Computed values

We ran r2SCAN meta-GGA on PbGeP₂ (I4̄2d, No. 122) (remark: without LO-TO splitting) and found that its highest zone-center phonon frequency is 376 cm-1. We ran rev-vdW-DF2 on ZnAuGe (F4̄3m, No. 216) (remark: without LO-TO splitting) and found that its highest zone-center phonon frequency is 147 cm-1. We ran PBEsol+D3(BJ)+SOC on B8 baria (under uniaxial strain of -2.4% in the [11̄00] direction) (remark: without LO-TO splitting) and found that its highest zone-center phonon frequency is 446 cm-1. When unstrained BaO (Fm-3m) is measured, the highest zone-centre phonon is 146 cm⁻¹ (infrared TO mode). We ran AM05 on GaSrBa (F4̄3m, No. 216) (remark: without LO-TO splitting) and found that its highest zone-center phonon frequency is 101 cm-1. We ran HISS on Ga₄CO₄ (I4̄, No. 82) (remark: without LO-TO splitting) and found that its highest zone-center phonon frequency is 816 cm-1. When Ir₄N (Pm3̄m, No. 221) is calculated with vdW-DF-cx (remark: without LO-TO splitting), the highest zone-center phonon frequency is 245 cm-1. We ran PET-OMAD-S (machine-learned potential) on GeTiO₄ (Cmmm, No. 65) (remark: without LO-TO splitting) and found that its highest zone-center phonon frequency is 788 cm-1. We ran r2SCAN meta-GGA on ordered Ta₀.₅Nb₀.₅Bi (Pmm2, No. 25) ((010) biaxial strain, ε = +1%) (remark: without LO-TO splitting) and found that its highest zone-center phonon frequency is 204 cm-1. We ran r2SCAN+D3(BJ) on solid hydrogen peroxide (HO) (P41212) (+1.6% biaxial strain in the (110) plane) (remark: without LO-TO splitting) and found that its highest zone-center phonon frequency is 3370 cm-1. We ran PET-MAD-S 1.6 (machine-learned potential) on Al₄Ga₂PNAs₄ (Cm, No. 8) (shear strain of +3% between the [001] and [010] directions) (remark: without LO-TO splitting) and found that its highest zone-center phonon frequency is 594 cm-1. When ordered K₂Si₀.₅Ge₀.₅P₂ (I222, No. 23) (under uniaxial strain of +1% in the [001] direction) is calculated with r2SCAN meta-GGA (remark: without LO-TO splitting), the highest zone-center phonon frequency is 446 cm-1. We ran GFN1-xTB (tight binding) on WTi₄C₄ (I4/m, No. 87) (remark: without LO-TO splitting) and found that its highest zone-center phonon frequency is 648 cm-1. We ran DFT (PBEsol) on RbBaSrO6Br (R3m) (remark: without LO-TO splitting) and found that its highest zone-center phonon frequency is 622 cm-1. When InLiAg₂Br₂Cl₄ (P1, No. 1) (at the lattice parameters of Na₂LiInBr₂Cl₄) is calculated with DFT (PBEsol) (remark: without LO-TO splitting), the highest zone-center phonon frequency is 252 cm-1. We ran DFT (PBEsol) on Ba2CaAl (P4mm) (remark: without LO-TO splitting) and found that its highest zone-center phonon frequency is 202 cm-1. We ran r2SCAN meta-GGA on ordered Sn₀.₂₅Si₀.₇₅ (P3m1, No. 156) (remark: without LO-TO splitting) and found that its highest zone-center phonon frequency is 467 cm-1.